RbAuO (I4/mmm) by r²SCAN+rVV10 => volume 23 Å³/atom
orthorhombic CsH₄F₅ (Fdd2, no. 43) by r²SCAN => energy above competing phases 0 meV/atom
cubic Cu₃Mg₄HfO₁₂ (Im3̄, no. 204) by r²SCAN (remark: the magnetic order is undecided) => largest atomic moment 0.26 μB, magnetisation 0.18 T, lead of parallel spins over the best other order 3 meV per magnetic atom
Rb2CoMn2S4 (C222) by r²SCAN => theoretical band gap 1.1 eV
CsWF4 (P4/mmm) by r²SCAN+U => formation energy -2.7 eV/atom
triclinic Pd₂Se₃Cl (P1̄, no. 2) by r²SCAN+rVV10 => density 6.12 g/cm³, energy above competing phases 31 meV/atom, cohesive energy 3.46 eV/atom
triclinic Tl₃POS₃ (P1̄, no. 2) by r²SCAN => density 6.05 g/cm³, cohesive energy 3.45 eV/atom
rhombohedral TlHg₂SbTe₄ (R3̄m, no. 166) by r²SCAN+rVV10 => bulk modulus 38 GPa
BaCr2O4 (P21/m) by r²SCAN => volume 13 Å³/atom [measured: BaCr2O4 (Pmmn): volume 13.37 Å³/atom (diffraction)]
ThNTe (P4/nmm) by r²SCAN+rVV10 => volume 24 Å³/atom
monoclinic Nb₂B₅ (C2/m, no. 12) by GGA-PBE => density 5.93 g/cm³, cohesive energy 7.11 eV/atom, states at Fermi level 0.11 per eV per atom
rhombohedral Be₂BO₃Br (R3, no. 146) by a learned potential, which relaxed it where DFT didn't => volume, as a learned potential alone relaxes it 14.08 Å³ per atom, formation energy, as a learned potential alone relaxes it -2.588 eV per atom, energy above rivals, as a learned potential alone relaxes it 36 meV per atom
La3Au3Bi4 (I-43d) by HSE06 => volume 28 Å³/atom
tetragonal Cs₂SbBr₂Cl₄ (P4/mmm, no. 123) by r²SCAN+rVV10 => theoretical band gap 0.0 eV
cubic Ra₂GdBiO₆ (Fm3̄m, no. 225), compare: elements by GGA-PBEsol => volume in PBEsol 16.41 Å³ per atom, formation energy in PBEsol -2.426 eV per atom, largest moment on an atom in PBEsol 6.74 μB
tusionite (MnSn(BO₃)₂) by PBEsol+DMFT at 600 K, paramagnetic => largest instantaneous local moment along one axis by DMFT 4.89 μB, paramagnet's largest lasting local moment along one axis by DMFT 4.9 μB, gap of the paramagnet by DMFT 4.0 eV
monoclinic AgHgAuS₂ (P2₁, no. 4) by r²SCAN => shear modulus 13 GPa, Young's modulus 37 GPa
rhombohedral Sr₂Pt₁₃Au₄ (R3̄m, no. 166) by r²SCAN => volume 18 Å³/atom
tetragonal TbAu₂Pb₅ (P4/nmm, no. 129) by r²SCAN (remark: 4f moments left out) => magnetic moment 0.0 μB/atom
CrSi2O5 (Imma) by r²SCAN+U => magnetic moment 0.0 μB/atom
tetragonal FrFeF₄ (P4/mmm, no. 123) by r²SCAN+U fit to orders, Monte Carlo => Néel temperature by the fit to orders 191 K
cubic Cu₂ZnO₄ (Fd3̄m, no. 227) by r²SCAN => volume 10 Å³/atom
rhombohedral KMgBr₃ (R3m, no. 160) by r²SCAN => electronic permittivity by r2SCAN 2.67
marcasite LiO₂, compare: mixture by GGA-PBEsol => volume in PBEsol 8.42 Å³ per atom, formation energy in PBEsol -0.978 eV per atom, largest moment on an atom in PBEsol 0.00 μB [measured: volume 9.61 Å³/atom (diffraction)]